CrGaGe (P4/nmm, #129) by DFT (r2SCAN) → E_form -0.04 eV per atom
double perovskite Ba₂CaTeO₆(210) surface by r2SCAN+rVV10 → surface formation energy 1.47 J m⁻²
Ta₂Bi₂O (I4/mmm, #139) by r2SCAN+rVV10 → E_form -0.72 eV per atom
Ta₃Se₄ (Pnnm, #58) by r2SCAN+rVV10 → net magnetization 0.00 μ_B/atom
Sc2GaB2 (Pmma) by DFT (r2SCAN) → mean atomic volume 13.4 A^3/atom
BeMoSiO₆ (P1, #1) by AFQMC on cohesion (against r2SCAN) → cohesive energy correction ΔE_coh from AFQMC -0.05 eV per atom
La₃TiO₆ (Cmc2₁, #36) by r2SCAN+U → E_form -3.60 eV per atom
MnRuAs (Pnma, #62) by DFT (r2SCAN) → mean atomic volume 15.0 A^3/atom; vs lab value: MnRuAs (P-62m): volume 14.76 Å³/atom (diffraction)